DFT results

Ni2CuAl (I4/mmm) by DFT (r2SCAN) => enthalpy of formation -0.38 eV/atom; vs experimental value: Ni2CuAl (alloy, Pm-3m): formation enthalpy = -155.6 kJ/mol (high-temperature direct reaction calorimetry)
W3Au (Pm-3n) by DFT (r2SCAN) => enthalpy of formation 0.38 eV/atom
NbW4Mo2 (Fmm2) by PET-OMAD-S (machine-learned potential) => enthalpy of formation -0.02 eV/atom
Ca2ScCu9 (C2/m) by vdW-DF2 (remark: doubtful: it includes the strain energy of another functional's geometry) => enthalpy of formation -0.14 eV/atom
W2AlGe3 (Amm2) by RPA@r2SCAN => enthalpy of formation -0.02 eV/atom
PdAu3Sn6 (P3m1) by optPBE-vdW (remark: doubtful: it includes the strain energy of another functional's geometry) => enthalpy of formation -0.18 eV/atom
CdSiPAs (Cc) by r2SCAN+D3(BJ) (remark: doubtful: it includes the strain energy of another functional's geometry) => enthalpy of formation -0.23 eV/atom
LaGaAl3 (I4mm) by WC (remark: doubtful: it includes the strain energy of another functional's geometry) => enthalpy of formation -0.43 eV/atom
ordered Sr0.5Ca0.5PdP (Pmm2) by DFT (r2SCAN) => enthalpy of formation -1.12 eV/atom
Zr2Si2TeSe (P4mm) by DFT (r2SCAN) => enthalpy of formation -1.05 eV/atom
ordered BeGe0.5Si0.5P2 (I-4) by hybrid DFT (HSE06) => enthalpy of formation -0.39 eV/atom
La2RhSn4 (Amm2) by hybrid DFT (HSE06) (remark: doubtful: it includes the strain energy of another functional's geometry) => enthalpy of formation -0.85 eV/atom
MnNbO4 (I-4m2) by AM05 (remark: doubtful: it includes the strain energy of another functional's geometry) => enthalpy of formation -2.19 eV/atom
CuAu-type copper indium sulfide by r2SCAN+SOC => enthalpy of formation -0.66 eV/atom; vs experimental value: CuInS2 (I-42d): formation enthalpy = -221.7 kJ/mol
BeNa2SiSe4 (I-4) by hybrid DFT (HSE06) => enthalpy of formation -0.94 eV/atom
TiAlNb2C4 (C2/m) by hybrid DFT (HSE06) (remark: doubtful: it includes the strain energy of another functional's geometry) => enthalpy of formation -0.51 eV/atom
ordered Sc2AgZn0.25Cd0.75 (Fmm2) by PET-OMat-S (machine-learned potential) => enthalpy of formation -0.30 eV/atom
ordered AgAl0.75Ga0.25Te2 (P1) by DFT-PBEsol => enthalpy of formation -0.23 eV/atom
Hf12IrPt3 (Fm-3) by DFT-PBEsol => enthalpy of formation -0.54 eV/atom
FeNi6 (R-3) by MACE-MPA-0 (machine-learned potential) => enthalpy of formation -0.04 eV/atom
Y2Ni8InSnAl4 (C2/m) by hybrid DFT (HSE06) => enthalpy of formation -0.45 eV/atom
Pt3Cu4 (R3m) by PET-OMat-S (machine-learned potential) => enthalpy of formation -0.09 eV/atom
ordered Na0.5Li1.5MnBr2Cl2 (Pm) by DFT (LDA) (remark: doubtful: it includes the strain energy of another functional's geometry) => enthalpy of formation -1.46 eV/atom
zinc hexafluorostannate (R-3) by hybrid DFT (HSE06) (remark: doubtful: it includes the strain energy of another functional's geometry) => enthalpy of formation -2.57 eV/atom